C14H16N8O4Pt (P-1): calculated and measured properties

Volume. Calculations give 9.93 Å³/atom with r²SCAN+rVV10. Experiment gives 10.41 Å³/atom (150 K, diffraction).